DFT results

ScNi2B2 (C2/c) / DFT (r2SCAN) / Vzz(Sc) 3.33 ×10²¹ V/m² / Sc quadrupolar asymmetry parameter ηQ 0.27 / Sc NQCC (absolute value) 17.7 MHz / highest-frequency Sc NQR line 3.76 MHz / Vzz(Ni) -2.39 ×10²¹ V/m² / Ni quadrupolar asymmetry parameter ηQ 1
Ca2Fe2Si2C (C2/m) / DFT (r2SCAN) / volume per atom 16.0 Å3/atom
WOF4 (I4) / r²SCAN+rVV10 / K/μ 1.34 / longitudinal sound velocity 2.88 km/s / transverse wave speed cT 1.76 km/s / average speed of sound 1.95 km/s / characteristic Debye temperature Θ 245 K / minimum lattice thermal conductivity 0.64 W/m-K
Na2Ho2B2TeO10 (P21/c) / DFT (r2SCAN) / K0 111 GPa
Li3CrO4 (Pc) / r²SCAN+U / Vzz(Cr) 9.76 ×10²¹ V/m² / Cr quadrupolar asymmetry parameter ηQ 0.25 / Cr NQCC (absolute value) 35.4 MHz / highest-frequency Cr NQR line 17.9 MHz
ScTiIr2 (P4/mmm) / DFT (r2SCAN) / heat of formation -0.96 eV atom⁻¹
La4GeAs2S (P2/m) / r²SCAN+rVV10 / free-carrier plasma energy without interband screening 1.56 eV / minimum unscreened plasma energy over polarizations 1.35 eV / lowest bulk plasmon energy 10.92 eV / total solar absorptance of an opaque surface 65 % / luminous transmittance of a 10 nm thick film 50 % / bandwidth of hyperbolic dispersion 0.00 eV
Cr2NiIr (P4/mmm) / DFT (r2SCAN) / Cr-projected spin moment magnitude from a calculation with spin-orbit coupling 2.50 Bohr magnetons
Y2AuIn (Fm-3m) / DFT (r2SCAN) / heat of formation -0.73 eV atom⁻¹
Zr5MoN6 (C2/m) / DFT (r2SCAN) / resistivity–mean free path product along the worst axis 13.7 ×10⁻¹⁶ Ω m²
Ag3GaAl2 (Pmmn) / DFT (r2SCAN) / resistivity–mean free path product along the worst axis 16.7 ×10⁻¹⁶ Ω m²
BaTiO3 (C2/c) / DFT (r2SCAN) / Vzz(Ba) 14.7 ×10²¹ V/m² / Ba quadrupolar asymmetry parameter ηQ 0.68 / Ba NQCC (absolute value) 83.7 MHz / highest-frequency Ba NQR line 45.0 MHz; vs experiment: BaTiO3 (P4mm): quadrupole coupling 2.8 MHz (for Ba, for ¹³⁷Ba, at room temperature)
Zr4Ni3Pt (Pmm2) / DFT (r2SCAN) / mean imaginary part of the interband dielectric function from 800 to 2500 nm 44
Tl2Ni(H2P2O7)2·2H2O (P-1) / r²SCAN+U+rVV10 / saturation magnetization 0.067 T
K2PbMnCl6 (C2/m) / hybrid DFT (HSE06) / calculated band gap 4.44 eV
TaRuAu (I4mm) / DFT (r2SCAN) / elastic constant C11 298 GPa / elastic constant C12 247 GPa / elastic constant C13 168 GPa / elastic constant C33 280 GPa / elastic constant C44 107 GPa / elastic constant C66 160 GPa